Computed values

1. Cu2Al2Te3S [C2]: r2SCAN+rVV10 (remark: without LO-TO splitting) highest-frequency Γ mode without LO–TO splitting 392 cm⁻¹
2. MnZr(AsO4)2 [I-4m2]: r2SCAN+U (remark: without LO-TO splitting) highest-frequency Γ mode without LO–TO splitting 922 cm⁻¹
3. Cu2MgSnSe4 [I-42m]: r2SCAN (remark: without LO-TO splitting) highest-frequency Γ mode without LO–TO splitting 296 cm⁻¹
4. Mn2Co3Ga [P-3m1]: r2SCAN (remark: without LO-TO splitting) highest-frequency Γ mode without LO–TO splitting 285 cm⁻¹
5. cheremnykhite (Pb3Zn3V2TeO14): r2SCAN (remark: without LO-TO splitting) highest-frequency Γ mode without LO–TO splitting 865 cm⁻¹
6. MgSi2B12 [Pnma]: r2SCAN (remark: without LO-TO splitting) highest-frequency Γ mode without LO–TO splitting 1004 cm⁻¹
7. Ge3Te2Se [Pmmn]: r2SCAN+rVV10 (remark: has imaginary modes; without LO-TO splitting) highest-frequency Γ mode without LO–TO splitting 174 cm⁻¹
8. K2BeO2 [P2_1/c]: r2SCAN (remark: without LO-TO splitting) highest-frequency Γ mode without LO–TO splitting 1181 cm⁻¹
9. PbTiO3 [P2_1/m]: r2SCAN (remark: without LO-TO splitting) highest-frequency Γ mode without LO–TO splitting 804 cm⁻¹ [observed: PbTiO3 (tetragonal, P4mm): highest zone-centre phonon 794 cm⁻¹ (single crystal, A1(LO3) mode, Raman)]
10. C4H8Cl3MnN [Cmc21]: r2SCAN+rVV10 (remark: has imaginary modes; without LO-TO splitting) highest-frequency Γ mode without LO–TO splitting 3380 cm⁻¹
11. AgCuZnGeTe4 [I-4]: r2SCAN+rVV10 (remark: without LO-TO splitting) highest-frequency Γ mode without LO–TO splitting 223 cm⁻¹
12. pentahydrite (MgSO4·5H2O): r2SCAN+rVV10 (remark: without LO-TO splitting) highest-frequency Γ mode without LO–TO splitting 3663 cm⁻¹
13. Cd3ZnTe4 [P-43m]: r2SCAN+rVV10 (remark: without LO-TO splitting) highest-frequency Γ mode without LO–TO splitting 166 cm⁻¹
14. Sr2AgBiO6 [P2_1/c]: r2SCAN (remark: without LO-TO splitting) highest-frequency Γ mode without LO–TO splitting 631 cm⁻¹
15. BaCa2SbP [P4mm]: r2SCAN+rVV10 (remark: without LO-TO splitting) highest-frequency Γ mode without LO–TO splitting 325 cm⁻¹
16. Rb2NaCoF6 [Immm]: r2SCAN+U (remark: without LO-TO splitting) highest-frequency Γ mode without LO–TO splitting 521 cm⁻¹
17. Ba2WO5 [Pnma]: r2SCAN (remark: without LO-TO splitting) highest-frequency Γ mode without LO–TO splitting 842 cm⁻¹
18. La3TaO7 [Cmmm]: r2SCAN (remark: has imaginary modes; without LO-TO splitting) highest-frequency Γ mode without LO–TO splitting 714 cm⁻¹
19. C18H6Mg3O12 [R-3]: r2SCAN+rVV10 (remark: without LO-TO splitting) highest-frequency Γ mode without LO–TO splitting 3166 cm⁻¹
20. Zr2SeS3 [C2/m]: r2SCAN+rVV10 (remark: without LO-TO splitting) highest-frequency Γ mode without LO–TO splitting 329 cm⁻¹
21. WMoSe3S [P3m1]: r2SCAN+rVV10 (remark: without LO-TO splitting) highest-frequency Γ mode without LO–TO splitting 423 cm⁻¹
22. Rb2MoSe4 [Pnma]: r2SCAN+rVV10 (remark: without LO-TO splitting) highest-frequency Γ mode without LO–TO splitting 367 cm⁻¹
23. tetragonal spinel Mn2TiO4: r2SCAN+U (remark: without LO-TO splitting) highest-frequency Γ mode without LO–TO splitting 677 cm⁻¹
24. MgTi4(PO4)6 [R-3]: r2SCAN (remark: without LO-TO splitting) highest-frequency Γ mode without LO–TO splitting 1264 cm⁻¹
25. zinc-blende InAs [F-43m]: r2SCAN+rVV10 (remark: without LO-TO splitting) highest-frequency Γ mode without LO–TO splitting 213 cm⁻¹ [observed: highest zone-centre phonon 218.7 cm⁻¹ (zinc blende, 300 K, micro-Raman backscattering)]
26. SeF [P1]: r2SCAN+rVV10 (remark: has imaginary modes; without LO-TO splitting) highest-frequency Γ mode without LO–TO splitting 644 cm⁻¹
27. ZnGaF5 [Immm]: r2SCAN (remark: has imaginary modes; without LO-TO splitting) highest-frequency Γ mode without LO–TO splitting 678 cm⁻¹
28. Ba3Mo2O9 [R-3c]: r2SCAN (remark: without LO-TO splitting) highest-frequency Γ mode without LO–TO splitting 844 cm⁻¹
29. Ca2RuO4 [Pbca]: PBEsol+U (remark: without LO-TO splitting) highest-frequency Γ mode without LO–TO splitting 678 cm⁻¹
30. Sr3MgIrO6 [R-3c]: PBEsol+U (remark: without LO-TO splitting) highest-frequency Γ mode without LO–TO splitting 648 cm⁻¹
31. MgMnF4 [P2_1/c]: r2SCAN+U (remark: without LO-TO splitting) highest-frequency Γ mode without LO–TO splitting 496 cm⁻¹
32. BaCu2ZrS4 [I222]: r2SCAN (remark: without LO-TO splitting) highest-frequency Γ mode without LO–TO splitting 365 cm⁻¹